First-principles data

PBE run on Mg1 O2 Zn1 (R-3m), -1.5% biaxial strain in the (0001) plane (remark: without LO-TO splitting) finished: top optical phonon = 542 cm⁻¹
rVV10 run on ScPbAsI2 (P-6m2) (remark: without LO-TO splitting) finished: top optical phonon = 290 cm⁻¹
PET-OMat-S (machine-learned potential) run on Ag3 In1 O2 (R-3m), at 7.5 GPa (remark: without LO-TO splitting) finished: top optical phonon = 528 cm⁻¹
CHGNet 0.3.0 (machine-learned potential) run on Ba2 Fe1 Nb1 O6 (P4/mmm) (remark: without LO-TO splitting) finished: top optical phonon = 644 cm⁻¹
SevenNet-0 (machine-learned potential) run on Sb2Se2Te, sheet, +3% biaxial strain in its plane (remark: without LO-TO splitting) finished: top optical phonon = 160 cm⁻¹
PBEsol run on tetragonal WSi2 (I4/mmm), +1.2% uniaxial strain along [110] (remark: without LO-TO splitting) finished: top optical phonon = 447 cm⁻¹ [experimental value: WSi2 (I4/mmm): highest zone-centre phonon = 450 cm⁻¹ (film, Raman scattering)]
PBE run on CdSnO3 (R32) (remark: without LO-TO splitting) finished: top optical phonon = 598 cm⁻¹
PBEsol run on Al2 N1 P1 (R3m) (remark: without LO-TO splitting) finished: top optical phonon = 641 cm⁻¹
PBEsol run on LiSrGaP2 (I-4m2), +2% uniaxial strain along [110], other dimensions held (remark: without LO-TO splitting) finished: top optical phonon = 439 cm⁻¹
PBEsol run on VMoN2 (P-6m2), -1% biaxial strain in the (0001) plane (remark: without LO-TO splitting) finished: top optical phonon = 662 cm⁻¹
MACE-MPA-0 (machine-learned potential) run on Zr5Te2Se2 (C2/m) (remark: without LO-TO splitting) finished: top optical phonon = 191 cm⁻¹
SevenNet-0 (machine-learned potential) run on Bi2 Fe1 O6 Ru1 (P4/mmm) (remark: without LO-TO splitting) finished: top optical phonon = 635 cm⁻¹